ordered Zr<sub>0.5</sub>Ti<sub>0.5</sub>O<sub>2</sub> in F-43m, #216 by GGA-PBE => volume 28 Å³ per atom
CsTaTe3 in #194 by GGA-PBEsol => volume 34 Å³ per atom
Al<sub>2</sub>RhRu<sub>3</sub>Ti<sub>2</sub> in P4/mmm, #123, under biaxial strain of +1% in the (001) plane by GGA-PBE => volume 14 Å³ per atom
Al<sub>2</sub>BiLuO<sub>6</sub> in R3, #146 by GGA-PBE => volume 11 Å³ per atom
Ag<sub>3</sub>AsSe<sub>3</sub> in R3c, #161, under 3 GPa pressure by PET-MAD-S 1.6 (machine-learned potential) => volume 22 Å³ per atom; vs lab value: Ag3AsSe3 (R3c) at ambient pressure: volume = 23.06 Å³/atom (diffraction)
ordered Ge<sub>0.375</sub>Si<sub>0.625</sub> in Amm2, #38, ε_[010] = -2.4%, uniaxial by r²SCAN => volume 21 Å³ per atom
AgCuIn<sub>4</sub> in I422, #97, ε_[001] = +2%, uniaxial by PET-MAD-S 1.6 (machine-learned potential) => volume 21 Å³ per atom
Al<sub>2</sub>AsGa<sub>2</sub>P<sub>3</sub> in Pm, #6 by PET-MAD-S 1.6 (machine-learned potential) => volume 21 Å³ per atom
hexagonal perovskite caesium magnesium chloride, under biaxial strain of -1.5% in the (0001) plane by DFT-LDA => volume 24 Å³ per atom
zinc-blende zirconium(IV) carbide by GGA-PBE => volume 16 Å³ per atom; vs lab value: ZrC (Fm-3m): volume = 12.98 Å³/atom (298 K, diffraction)
MoS<sub>2</sub>Se<sub>2</sub>Sn in P3m1, #156, under biaxial strain of +1.5% in the (0001) plane by r2SCAN+rVV10 => volume 22 Å³ per atom
ordered WS<sub>1.5</sub>Te<sub>0.5</sub> in P-3m1, #164, P3m1 configuration, 5% heteroatomic pairs by DFT-LDA => volume 19 Å³ per atom